Calculated properties

DFT-PBE run on Hf3Ti2N5 (C2/m, #12), biaxially strained by -0.75% in the (100) plane finished: mean atomic volume = 10.9 Å^3/atom
DFT-PBEsol run on LiNbO3 (P4mm, #99) finished: mean atomic volume = 12.4 Å^3/atom [expt.: LiNbO3 (R3c): volume = 10.62 Å³/atom (diffraction)]
SevenNet-l3i5 (machine-learned potential) run on GeZrN2 (R-3m, #166) finished: mean atomic volume = 13.5 Å^3/atom
optB88-vdW run on InAgO (Pma2, #28) finished: mean atomic volume = 19.8 Å^3/atom
PET-OMat-S (machine-learned potential) run on Ta3NbV2N6 (P321, #150), biaxially strained by +1.6% in the (0001) plane finished: mean atomic volume = 11.1 Å^3/atom
DFT (r2SCAN) run on PbCdSeTe (R3m, #160), uniaxial strain ∥ [0001]: +1.6% finished: mean atomic volume = 28.8 Å^3/atom
DFT-PBE run on W2CuNiAl8 (P4/mmm) finished: mean atomic volume = 17.8 Å^3/atom
MACE-MPA-0 (machine-learned potential) run on Sr2CaTi3O9 (Cmmm, #65) finished: mean atomic volume = 12.1 Å^3/atom
DFT (LDA) run on LiZnN (P-43m, #215) finished: mean atomic volume = 9.6 Å^3/atom [expt.: LiZnN (F-43m): volume = 9.67 Å³/atom (diffraction)]
DFT (r2SCAN) run on willemite-II Si3N4 (I-43d, #220) finished: mean atomic volume = 9.5 Å^3/atom [expt.: Si3N4 (P63/m): volume = 10.39 Å³/atom (150 K, diffraction)]
PBE+D3(BJ) run on Be3CS (P3m1), -3.6% biaxial strain in the (0001) plane finished: mean atomic volume = 9.3 Å^3/atom
PET-OMAD-S (machine-learned potential) run on rhombohedral Ni3S2 finished: mean atomic volume = 12.8 Å^3/atom [expt.: volume = 13.60 Å³/atom (diffraction)]
SevenNet-l3i5 (machine-learned potential) run on GeSi3O8 (Immm, #71) finished: mean atomic volume = 8.4 Å^3/atom
rigid-ion Morse (force field) run on Mg3ZnO4 (P4/mmm), at 5 GPa finished: mean atomic volume = 9.2 Å^3/atom
DFT-PBEsol run on LaZn2 (Imma, #74) finished: mean atomic volume = 21.1 Å^3/atom [expt.: volume = 23.00 Å³/atom (diffraction)]
PET-OMAD-S (machine-learned potential) run on Ag3Zn3Sn2 (Pmm2) finished: mean atomic volume = 18.2 Å^3/atom
EAM (force field) run on FeCoPd2 (Fm-3m, #225) finished: mean atomic volume = 13.1 Å^3/atom
SevenNet-l3i5 (machine-learned potential) run on BaPbO3 (Imma, #74) finished: mean atomic volume = 16.5 Å^3/atom [expt.: volume = 15.44 Å³/atom (diffraction)]
DFT-PBE run on NbCoB2 (Pnma) finished: mean atomic volume = 9.7 Å^3/atom [expt.: volume = 9.72 Å³/atom (diffraction)]
CHGNet 0.3.0 (machine-learned potential) run on rhombohedral BiAlO3 finished: mean atomic volume = 11.4 Å^3/atom
DFT (r2SCAN) run on Ag2NiSn (Fm-3m, #225) finished: mean atomic volume = 16.8 Å^3/atom
DFT-PBEsol run on Cd4SSeTe2 (Pm, #6), at 2 gigapascals finished: mean atomic volume = 29.0 Å^3/atom
DFT-PBEsol run on NbZrTi2Si4 (Pmmm, #47), uniaxial strain ∥ [001]: +0.8% finished: mean atomic volume = 15.4 Å^3/atom
DFT (LDA) run on vacancy-ordered double perovskite Cs2PbCl6 (Fm-3m, #225), at 1.5 gigapascals finished: mean atomic volume = 26.7 Å^3/atom [expt.: Cs2PbCl6 (Fm-3m) at ambient pressure: volume = 31.57 Å³/atom (diffraction)]
DFT (r2SCAN) run on orthorhombic CsPbBr3 (Pnma), +1% uniaxial strain along [100] finished: mean atomic volume = 38.6 Å^3/atom [expt.: unstrained CsPbBr3 (Pnma): volume = 39.66 Å³/atom (293 K, diffraction)]
PET-OMAD-S (machine-learned potential) run on GaInN2 (P3m1, #156) finished: mean atomic volume = 13.4 Å^3/atom
DFT-PBE run on MgZn2S3 (P3m1, #156), at 2 gigapascals finished: mean atomic volume = 20.6 Å^3/atom
rigid-ion Morse (force field) run on Li2TiO3 (Immm) finished: mean atomic volume = 8.8 Å^3/atom [expt.: Li2TiO3 (C2/c): volume = 8.86 Å³/atom (diffraction)]
PBE+D3(BJ) run on SnSi5C6 (P31m) finished: mean atomic volume = 11.1 Å^3/atom
LAK run on Na2MoO4 (Fd-3m), -0.5% uniaxial strain along [001] finished: mean atomic volume = 13.1 Å^3/atom [expt.: unstrained Na2MoO4 (Fd-3m): volume = 13.50 Å³/atom (298 K, diffraction)]
DFT-PBEsol run on NaBSe2 (Cm, #8), at 5 gigapascals finished: mean atomic volume = 19.2 Å^3/atom
PBE+U run on Rb4FeGe2O7 (P-1, #2) finished: mean atomic volume = 21.1 Å^3/atom